DFT results

crystal  symmetry  case  functional  remark  result  measured
SnSi5C4Ge2  P3m1  -  GFN1-xTB (tight binding)  -  average volume per atom 15.1 Å³/atom  -
CuCo  P-6m2  -  WC  -  ΔH_f 0.16 eV atom⁻¹  -
Pb8CdNi  C222  -  DFT (PBEsol)  -  electronic density of states near the Fermi level (within about 0.2 eV) 0.530 states/eV per atom  -
CsI3  I4/mmm  -  vdW-DF  -  average volume per atom 48.2 Å³/atom  CsI3 (Pnma): volume 47.45 Å³/atom (diffraction)
VTaO5  I4mm  at 16 gigapascals  DFT (PBEsol)  -  average volume per atom 15.0 Å³/atom  VTaO5 (Pnma) at ambient pressure: volume 16.19 Å³/atom (diffraction)
ordered In0.5Ga0.5Se  R3m  -  GW (G0W0 from PBE)  -  theoretical VBM–CBM gap 1.11 eV  -
MoW2NbS8  P-6m2  -  GFN1-xTB (tight binding)  doubtful: it relaxed to a cell whose proportions differ from the given one's by over 8%  single-crystal elastic constant C33 87.93 GPa; single-crystal elastic constant C44 7.18 GPa; VRH Poisson's ratio 0.299  -
GeO2  Pccn  (001) plane strained biaxially by +4.5%  r2SCAN meta-GGA  -  maximum first-shell Ge–neighbour separation r_max 1.764 Å; relative change in the (001) interplanar spacing -5.398 %  -